Calculated properties

According to HSE06, TaCo4Al5 (P4/mmm, tetragonal) has a theoretical band gap E_g of 0.0 eV.

According to HSE12, Au2CuPbTe4 (I-42m, tetragonal) has a theoretical band gap E_g of 0.0 eV.

According to HSE06, TiNiAgAl (F-43m) has a theoretical band gap E_g of 0.0 eV.

At the r2SCAN+rVV10 level, Mg4IrPtAl2 (P-6m2, hexagonal) shows a theoretical band gap E_g of 0.0 eV.

At the WC level, Nb4Rh4As3P (Pm, monoclinic) shows a theoretical band gap E_g of 0.0 eV.

At the PBEsol level, La8Sb3As2S3 (C2/m, monoclinic) (+0.5% uniaxial deformation along [001]) shows a theoretical band gap E_g of 0.0 eV.

At the HSEsol level, Ru2PtNiAl4 (P4mm, tetragonal) shows a theoretical band gap E_g of 0.0 eV.

According to LAK, YAlCO (R-3m, rhombohedral) (-2.4% uniaxial deformation along [11-20]) has a theoretical band gap E_g of 0.8 eV.

At the HISS level, Nb2Pd (Fmmm) shows a theoretical band gap E_g of 0.0 eV.

At the PBEsol+DMFT level, IrRuZnGa (F-43m, cubic) (-2% biaxial strain parallel to (110)) shows a theoretical band gap E_g of 0.0 eV.

According to HSE06+D3(BJ), C3I6 (P-1, triclinic) (constrained to the C3Br6 lattice) has a theoretical band gap E_g of 0.9 eV.

According to HSE06, Au2SnSb2 (R-3m, rhombohedral) (+1.5% biaxial strain parallel to (0001)) has a theoretical band gap E_g of 0.0 eV.

At the PBEsol level, Ti2Mg5 (R-3m) (on the lattice of Ti2Al5) shows a theoretical band gap E_g of 0.0 eV.

At the evGW0@r2SCAN level, Cd3Zn2Se3Te2 (Cm, monoclinic) shows a theoretical band gap E_g of 1.6 eV.

According to r2SCAN, Sb2AsSe2 (C2/m, monoclinic) (remark: doubtful: the gap is so narrow that the bands may be crossed or inverted) has a theoretical band gap E_g of 0.1 eV.

At the PBEsol level, TiMo4 (C2/m, monoclinic) (+3% biaxial strain in (010), no Poisson relaxation) shows a theoretical band gap E_g of 0.0 eV.

At the vdW-DF2 level, Mg2AlBiO6 (R3, rhombohedral) (+1.6% biaxial strain parallel to (0001)) shows a theoretical band gap E_g of 1.7 eV.

According to r2SCAN+SOC, La10Ag8LiZn (I4/mmm, tetragonal) has a theoretical band gap E_g of 0.0 eV.

According to optB88-vdW, Ba2SrAl2SnS9 (P-3m1, trigonal) has a theoretical band gap E_g of 0.0 eV.

At the SCAN0 level, PbHgSe2 (Pmc21, orthorhombic) shows a theoretical band gap E_g of 2.2 eV.

At the HSE06+D3 level, C8H10ClNO (P-1, triclinic) shows a theoretical band gap E_g of 4.0 eV.

According to GW (G₀W₀@r2SCAN), Ba2ZrTiO6 (P4/mmm, tetragonal) has a theoretical band gap E_g of 3.4 eV. Experimentally, Ba2ZrTiO6 (alloy, Pm-3m) has a band gap of 3.3 eV (diffuse reflectance).

At the optB88-vdW level, CO2 (Cmce) shows a theoretical band gap E_g of 6.5 eV.

According to WC, In4S4SeTe (C2/m) has a theoretical band gap E_g of 0.0 eV.